Computed values

Compound & Space group & System & Method & Remark & Volume per atom [A^3/atom] & experiment \\
\hline
V6AlIn & Pm-3 & - & GGA-PBE & - & 15 & - \\
Ba₂ZnAsBi & Ima2 & +2.4% uniaxial strain along [100] & GGA-PBE & - & 35 & - \\
ZrTiO₄ & Cmmm & +3.6% biaxial strain in the (001) plane & PET-MAD-S 1.6 (machine-learned potential) & - & 12 & - \\
Ti₂HfCN₂ & Imm2 & - & GGA-PBEsol & - & 10 & - \\
α-NaH₂N & - & +4.5% uniaxial strain along [001] & PBEsol+D3(BJ) & doubtful: it relaxed to a cell whose proportions differ from the given one's by over 8% & 10 & unstrained NaH2N (Fddd): volume 11.79 Å³/atom (diffraction) \\
ZnIn₂SiO₆ & I4/m & - & r2SCAN+D3(BJ) & - & 10 & - \\
layered perovskite K₂La₂Ti₃O₁₀ & - & +1.6% biaxial strain in the (110) plane & MACE-MPA-0 (machine-learned potential) & - & 14 & - \\
VTaO₄ & I-4m2 & -2% biaxial strain in the (110) plane & LAK & - & 12 & - \\
LaAs & F-43m & at 1 GPa & MACE-MPA-0 (machine-learned potential) & - & 39 & LaAs (Fm-3m) at ambient pressure: volume 29.09 Å³/atom (diffraction) \\
GaAlAs2 & P3m1 & at 1.5 GPa & PET-OMat-S (machine-learned potential) & - & 23 & - \\
Y₂O₂Se & P-3m1 & -2% uniaxial strain along [0001] & SevenNet-l3i5 (machine-learned potential) & - & 18 & - \\
BaSrTi₂O₆ & Fm-3m & - & GGA-PBE & - & 13 & - \\
NaO₄I & I4₁/a & -2.4% uniaxial strain along [110] & DFT-LDA & - & 13 & unstrained NaO4I (I41/a): volume 14.18 Å³/atom (diffraction) \\
GeHgTe₂ & R-3m & - & GGA-PBE & - & 28 & - \\
InCuO & Cmme & - & SevenNet-l3i5 (machine-learned potential) & doubtful: it relaxed to a cell whose proportions differ from the given one's by over 8% & 18 & - \\
perovskite MgCNi₃ & - & - & DFT-LDA & - & 10 & - \\
TaCo₂Al & P4/mmm & - & PW91 & - & 13 & - \\
MgSnO2 & P4mm & at 2 GPa & PBE+D3(BJ) & - & 16 & - \\
LuMo6S8 & R-3 & -1.2% biaxial strain in the (0001) plane & PET-OMat-S (machine-learned potential) & - & 18 & - \\
InBPAs & R3m & - & r2SCAN meta-GGA & - & 20 & - \\
Ga4P3N & P-43m & - & GGA-PBEsol & - & 18 & - \\
Sr₂TiMoO₆ & I4/m & -1.5% uniaxial strain along [100] & GGA-PBE & - & 12 & - \\
BiSbSTe₂ & R3m & +2% biaxial strain in the (0001) plane & r2SCAN+D4 & - & 31 & - \\
Ca2FeMoBi4 & P-4m2 & at 6 GPa & PET-OMat-S (machine-learned potential) & - & 24 & - \\